| Crystal | Symmetry | Case | Method | Remark | Theoretical bandgap [eV] | experimental value |
|---|---|---|---|---|---|---|
| ordered Zr0.5Ti0.5Si2 | No. 2 | +3% shear deformation between [100] and [010] | vdW-DF3-opt2 | - | 0.00 | - |
| Mg3HgS3Te | No. 160 | constrained to the HgCd3S3Te lattice | r2SCAN | - | 0.59 | - |
| semseyite (Pb9Sb8S21) | - | +3.38% shear deformation between [100] and [010] | DD-RSH-CAM | - | 2.14 | unstrained Pb9Sb8S21 (C2/c): band gap 1.5 eV (powder, diffuse reflectance absorption edge) |
| Li5PO5 | No. 12 | - | r2SCANh | - | 5.32 | - |
| NiPt2Fe | No. 10 | - | PBEsol | - | 0.00 | - |
| HfSr2Se4 | No. 139 | - | r2SCAN | - | 0.56 | - |
| MgCd3Zn2S6 | P3m1 | on the lattice of MgCd3Zn2Se6 | DSH | - | 2.64 | - |
| PbMgP2 | No. 122 | - | r2SCANh | - | 1.23 | - |
| PtCo6Rh | No. 187 | - | r2SCAN | - | 0.00 | - |
| Sn4CdPbS6 | No. 10 | at 8 gigapascals | HSE06 | - | 0.00 | - |
| In4Al2P5As | P3m1 | - | HSE06 | - | 1.56 | - |
| PdCoPt6Fe8 | No. 2 | at 5 gigapascals | PBEsol | - | 0.00 | - |
| paraelectric lithium niobate | - | - | r2SCANh | - | 3.80 | LiNbO3 (R3c): optical gap 3.78 eV |
| Zn5PbSe4Te2 | No. 156 | constrained to the PbCd5Se4Te2 lattice | B3LYP | doubtful: a control may not isolate what it is meant to, or may not be quite as described | 0.64 | - |
| Ga4AgNiPt2 | No. 6 | - | HSE12s | - | 0.00 | - |
| SnAg2BeSe4 | No. 121 | (001) plane strained biaxially by +1% | HSE06 | - | 0.70 | - |
| C5H4N2O3Te2 | P-1 | - | PBEsol+D3 | - | 1.71 | - |
| YCsRb2F6 | No. 225 | - | HSE06 | - | 7.25 | - |
| La2Ru2PbSi | P4mm | - | HSE12s+SOC | - | 0.00 | - |
| HgI | Pm-3m | at 0.5 GPa | rev-vdW-DF2 | - | 0.00 | HgI (I4/mmm): band gap 2.37 eV (at 300 K, by optical absorption, on a single crystal) |
| HfGeSn2Se8 | No. 2 | constrained to the HfZrSn2Se8 lattice | rVV10 | - | 0.00 | - |
| HfNb3O8 | No. 47 | under uniaxial strain of +2% in the [100] direction, other dimensions fixed | r2SCAN | - | 0.00 | - |
| SrMoTeO6 | P312 | - | HSE06 | - | 1.79 | - |
| A15 V3Ge | - | +1.8% shear deformation between [110] and [001] | HISS | - | 0.00 | unstrained V3Ge (Pm-3n): band gap 0 eV (a metal, no gap) |
| MgCd2HgS4 | P3m1 | - | HSE06 | - | 1.84 | - |
| Sn2PbBaO6 | No. 38 | - | PBEsol0 | - | 3.14 | - |
| Hf4IrRhCo2 | Amm2 | - | HISS | - | 0.00 | - |
| ordered Fe2Si1.5Ge1.5 | No. 21 | - | HSE06 | - | 0.76 | - |
| tritin tetroxide (Sn3O4) | No. 14 | - | HSE12s | - | 2.72 | Sn3O4 (P21/c): band gap 2.46 eV (powder, nanostructure, UV-vis diffuse reflectance) |
| Sn3GaIn2Ag2 | No. 21 | (100) plane strained biaxially by +1% | r2SCAN | - | 0.00 | - |
| TiTa2Se4 | C2/m | - | PBEsol+DMFT | - | 0.00 | - |
| Ta5Ru | Cmmm | +1.5% shear strain between [010] and [100] | rVV10 | - | 0.00 | - |